Calculated properties

According to r²SCAN+rVV10, CdSnCl6 (P312) has a density of 3.81 g/cm³ and a cohesive energy of 2.84 eV/atom.
At the r²SCAN+rVV10 level, Ce₄B₃C₄ (P2/m) shows a formation energy of -0.5 eV/atom.
At the VASP (PBEsol with hybrid band edges) level, BAs, doped with 10^18.84 cm⁻³ Be, grown at 900 °C with anion share 0.15 and 10^−3 bar of hydrogen, annealed at 900 °C shows a log10 of the holes per cm³ of 18.84 and a supersaturation of -0.180 eV.
At the DFT-PBE level, lanthanum (P6/mmm) shows a volume of 37 Å³/atom. Experimentally, La (Fm-3m) has a volume of 37.13 Å³/atom (diffraction).
According to HSE06+D3, Hg₂SeS₃O₁₄ (Pc) has a calculated least direct gap of 4.03 eV, a density of 4.78 g/cm³ and an energy above competing phases of 54 meV/atom.
According to DFT (r2SCAN), MgRhSi (Pnma) has a formation energy of -0.7 eV/atom.
At the DFT (r2SCAN) level, Tm₃Ni₂In₄ (P-6) (remark: 4f levels left out) shows a calculated band gap of 0.0 eV.
According to vdW-DF3-opt2, ordered Sn₀.₅Ge₀.₅O (P2₁) has a calculated band gap of 1.7 eV.
According to VASP (PBEsol with hybrid band edges), CuGaSe₂ doped to 10^19 cm⁻³ with phosphorus and prepared at a growth temperature of 850 °C, a copper share of 1 and an anion share of 0.5 has a log10 of the holes per cm³ of 18.01, an acceptor level of 0.0408 eV and a supersaturation of 0.339 eV.
At the r²SCAN+rVV10 level, a (001) slab of LiNiP (P4/nmm) (spin-paired calculation) shows a surface energy of 0.7 J/m2.
At the DFT (r2SCAN) level, Tl₂AlTeI₃ (P2₁) shows a volume of 42 Å³/atom.
At the DFT (r2SCAN) level, CaSmSi2 (Pmmn) shows a density of 4.38 g/cm³ and a states at Fermi level of 0.427 per eV per atom.
At the r²SCAN+rVV10 level, Th(NH2)N (P21/c) shows a volume of 11 Å³/atom.
According to DFT (r2SCAN), scandium niobate (I4₁md) has a mean surface energy of the equilibrium shape of 0.97 J/m², a flatness of the equilibrium shape of 1 and a formation energy of a 5 nm particle of -3.220 eV per atom.
At the r²SCAN+rVV10 level, a (110) slab of PdPb₂ (I4/mcm) (alt. termination) shows a surface energy of 0.7 J/m2.
At the DFT (r2SCAN) level, calcium hypophosphite (C2/c) shows a calculated least direct gap of 6.38 eV.
According to r²SCAN+rVV10, potassium hexachlorostannate (R-3) has a volume of 27 Å³/atom. As measured, K2SnCl6 (P4/mnc) has a volume of 27.61 Å³/atom (diffraction).
According to DFT-PBE, TbRu₂P₂ (I4/mmm) has a density of 8.89 g/cm³, an energy above competing phases of -42 meV/atom and a states at Fermi level of 0.40 per eV per atom.
According to DFT-PBE, LaRu (Pm-3m) has a calculated band gap of 0.0 eV.
At the DFT code (PBE) level, Cu₃Au/Cu(111) under −1% strain at 150 °C and 100 Pa (remark: counted from water less hydrogen) shows an energy of adsorbed O of 1.50 eV.
According to DFT (r2SCAN), BaCu (P6/mmm) has a net magnetic moment of 0.0 μB/atom.
According to our DFT code (LDA, rigid bands), the H–Si₃Ge₁–Br film doped with 6×10¹² e⁻/cm² has a Stark shift of the gap of -137 meV.
According to DFT (r2SCAN), La2GdAcO6 (Pm) has a volume of 16 Å³/atom.
According to DFT-PBEsol, dicalcium phosphate (P2₁) has a density of 3.01 g/cm³. When CaHPO4 (triclinic, P-1) is measured, the density is 2.92 g/cm³.
At the DFT (r2SCAN) level, K₆CdO₄ (P6₃mc) shows a net magnetic moment of 0.0 μB/atom.
According to DD-r²SCANH with spin-orbit coupling, TlScF₄ (C2/c) has an excess of the least direct gap over the band gap by DD-r2SCANH of 0.14 eV.
According to DFT (r2SCAN), CaSbO₂I (P2₁/m) has a volume of 22 Å³/atom.
At the DFT-PBE level, AcIr₃Cu₂ (P6/mmm) shows a formation energy of -0.3 eV/atom.
At the DFT (r2SCAN) level, a (111) slab of Ba₂PtBi (Fm-3m) (remark: perhaps lowered by a distortion) shows a surface energy of 0.2 J/m2.
At the DFT (r2SCAN) level, a (001) slab of CeOs₂Si₂ (I4/mmm) (alt. termination) shows a surface energy of 1.6 J/m2.
According to r²SCAN+rVV10, Pd₃HgH (Pm-3m) has a net magnetic moment of 0.0 μB/atom.
According to DFT (r2SCAN), an O interstitial in Rb₅GdO₄ (P2₁/m) has a binding energy of one added O atom of 0.76 eV, a volume that one added O atom takes up of 19.2 Å³ and a change of the cell's net moment with one O atom added of 0.00 μB.